samarium oxyiodide (P4/nmm, tetragonal) | hybrid DFT (HSE06) (remark: 4f levels left out) | calculated least direct gap 4.71 eV | calculated band gap with spin-orbit coupling 4.24 eV | calculated least direct gap with spin-orbit coupling 4.37 eV
CoO6Sr3Zn (P-1, triclinic) | hybrid DFT (HSE06) | calculated least direct gap 2.88 eV
AgInTe3Zr (P21/m, monoclinic) | hybrid DFT (HSE06) | calculated least direct gap 0.33 eV | calculated band gap with spin-orbit coupling 0.20 eV | calculated least direct gap with spin-orbit coupling 0.31 eV
Cl18Nb6ScTl2 (R-3, rhombohedral) | DFT (r2SCAN) | calculated least direct gap 0.31 eV | calculated band gap with spin-orbit coupling 0.24 eV
C10H10K2O8S2 (P21/c) | hybrid DFT (HSE06) | calculated least direct gap 3.63 eV | calculated band gap with spin-orbit coupling 3.63 eV
K5AgBi2 (R-3m) | hybrid DFT (HSE06) | calculated least direct gap 0.98 eV | calculated band gap with spin-orbit coupling 0.30 eV | calculated least direct gap with spin-orbit coupling 0.53 eV
Cd2Ge2K2O7 (P-31m, trigonal) | hybrid DFT (HSE06) | calculated least direct gap 3.96 eV | calculated band gap with spin-orbit coupling 3.67 eV
Ca2CrN3 (P-1, triclinic) | GW (G0W0@r²SCAN) | calculated least direct gap 1.88 eV | quasiparticle weight at valence top 0.71 | quasiparticle weight at conduction bottom 0.73
DySe2Tl (R-3m, rhombohedral) | GW (G0W0@r²SCAN) (remark: 4f levels left out) | calculated least direct gap 3.19 eV | quasiparticle weight at valence top 0.79 | quasiparticle weight at conduction bottom 0.81 | calculated band gap with spin-orbit coupling 2.22 eV | calculated least direct gap with spin-orbit coupling 3.02 eV
(NH4)2Co[B6O7(OH)6]2·4H2O (P-1) | hybrid DFT (HSE06) | calculated least direct gap 5.14 eV
Br6CrIn2Sr (P-1, triclinic) | hybrid DFT (HSE06) | calculated least direct gap 2.98 eV
AsOSmZn (P4/nmm, tetragonal) | hybrid DFT (HSE06) (remark: 4f levels left out) | calculated least direct gap 1.77 eV [lab value: band gap = 1.9 eV (optical)]
AcAlO6Os (P312, trigonal) | hybrid DFT (HSE06) | calculated least direct gap 1.56 eV
AgO4Ru (P-1, triclinic) | hybrid DFT (HSE06) | calculated least direct gap 1.31 eV
YAsO3 (R-3) | hybrid DFT (HSE06) | calculated least direct gap 5.71 eV | calculated band gap with spin-orbit coupling 5.63 eV
Ba3Sb2P (P-62m) | hybrid DFT (HSE06) | calculated least direct gap 1.27 eV | calculated band gap with spin-orbit coupling 0.64 eV | calculated least direct gap with spin-orbit coupling 1.18 eV